[DFT-r2SCAN] monoclinic Li3AlF6 (C2): calculated bandgap energy = 9.26 eV
[rev-vdW-DF2] tetragonal AlCH (P4/nmm): calculated bandgap energy = 0.85 eV
[GW (G0W0 from r²SCAN)] KBH4 (F-43m), start: r²SCAN: calculated bandgap energy = 9.82 eV
[DFT-HSE06] tetragonal CsAg2VO4 (I-42m): calculated bandgap energy = 3.02 eV
[DFT-r2SCAN] monoclinic TlCuZrTe3 (P2_1/m): calculated bandgap energy = 0.31 eV
[DFT-HSE06] β-Zn2P2O7: calculated bandgap energy = 5.89 eV
[DFT-r2SCAN] Na2BeF4 (P21/c): calculated bandgap energy = 7.85 eV
[DFT-r2SCAN] Ti6BP2 (P-62m): calculated bandgap energy = 0.00 eV
[DFT-HSE06] orthorhombic LiInSe (Aem2): calculated bandgap energy = 0.78 eV
[DFT-HSE06] hexagonal InGaSeS (P-6m2): calculated bandgap energy = 1.62 eV
[DFT-HSE06] rhombohedral PbTi(BO3)2 (R-3): calculated bandgap energy = 4.09 eV
[DD-RSH-CAM with spin-orbit coupling] triclinic HgAlS2 (P-1): calculated bandgap energy = 3.32 eV
[DFT-HSE06] LiNbO3-type ZnTiO3: calculated bandgap energy = 4.56 eV [expt.: ZnTiO3 (R-3): band gap 3.06 eV]
[DFT-HSE06] tetragonal AcAgTe2 (P-42_1m): calculated bandgap energy = 1.82 eV
[DFT-HSE06] trigonal NaGe2HO (P-3m1): calculated bandgap energy = 1.22 eV
[DFT-r2SCAN] tetragonal Ga3B5P6O24(PO4)2 (P-4): calculated bandgap energy = 5.56 eV
[DFT-HSE06] rhombohedral ZnCN2 (R3m): calculated bandgap energy = 3.99 eV [expt.: ZnCN2 (I-42d): band gap 4.32 eV (indirect gap)]
[G0W0 with spin-orbit coupling] TlSeH (Cmc21): calculated bandgap energy = 2.42 eV
[GW (G0W0 from r²SCAN)] Rh2O3 (Pbcn): calculated bandgap energy = 1.48 eV [expt.: Rh2O3 (I, R-3c): band gap 1.4 eV]
[DFT-HSE06] orthorhombic Ag3I2Cl (Imm2): calculated bandgap energy = 2.47 eV
[DFT-PBEsol] La5Ru2Bi (I4/mcm): calculated bandgap energy = 0.00 eV
[DFT-HSE06] CaSc2O4 (Fd-3m): calculated bandgap energy = 5.57 eV
[DD-r²SCANH with spin-orbit coupling] rhombohedral BaTh(BO3)2 (R-3): calculated bandgap energy = 7.76 eV
[DFT-HSE06] orthorhombic CdAlF5 (Immm): calculated bandgap energy = 7.24 eV